Computed values

| Formula | Space group | System | measured | Theory | Result |
|---|---|---|---|---|---|
| monoclinic cesium perchlorate | P21/m | - | CsClO4 (F-43m): volume 21.01 Å³/atom (diffraction) | r²SCAN | volume 19 Å^3/atom |
| monoclinic sodium azide | C2/m | - | - | a fit to the RPA's screening (on r²SCAN's bands) | inverse screening radius 1.33 Å⁻¹ |
| orthorhombic Sc2ZrNi4Si4 | Immm | - | - | GGA-PBE | magnetic moment per atom 0.0 μ_B/atom |
| triclinic ordered Hf0.75Ti0.25O2 | P1 | - | - | r²SCANh | magnetic moment per atom 0.0 μ_B/atom |
| tetragonal EuRh2Ge2 | I4/mmm | - | - | r²SCAN | magnetic moment per atom 1.4 μ_B/atom |
| tetragonal Mo4CrGeB2 | I4/mcm | spin polarization neglected | - | r²SCAN | formation energy per atom -0.3 eV atom⁻¹ |
| IrTeI | Pnma | - | - | HSE | calculated minimum direct band gap 1.54 eV |
| Fe2(OH)3Cl | R-3 | - | - | r²SCAN | formation energy per atom -1.2 eV atom⁻¹ |